CdTe, (110)-oriented slab, thickness: approx. 9 Å by HSE06@PBE → calculated band gap 2.15 eV
3C-AlN, (1 1 0) slab, 18.5 Å thin film by PBE+D3(BJ) → calculated band gap 2.83 eV [experiment: bulk AlN (zincblende, F-43m): band gap = 5.34 eV]
monoclinic W4MoS10 (space group Cm) by HSE06+D3(BJ)-ATM → calculated band gap 1.39 eV
monoclinic Hf2ZrS2Se4 (space group Cm), isolated sheet, 2L by HSE06 → calculated band gap 1.40 eV
ZnGeN2 (space group R3m), (11-20) surface, 4.8 Å film by PBE → calculated band gap 0.58 eV [experiment: bulk ZnGeN2 (Pna21): band gap = 3.2 eV (powder, diffuse reflectance at room temperature)]
YScN2 (space group P4/mmm), (110) surface, 4.7 Å film by HSE03 → calculated band gap 1.24 eV
monoclinic Ga3AlAs2N2 (space group Pm) by RPBE → calculated band gap 0.00 eV
alpha-GeTe (space group R3m), (11-20) slab, 8.3 Å thin film by PBEsol → calculated band gap 0.54 eV [experiment: bulk GeTe (R3m): optical gap = 0.5 eV]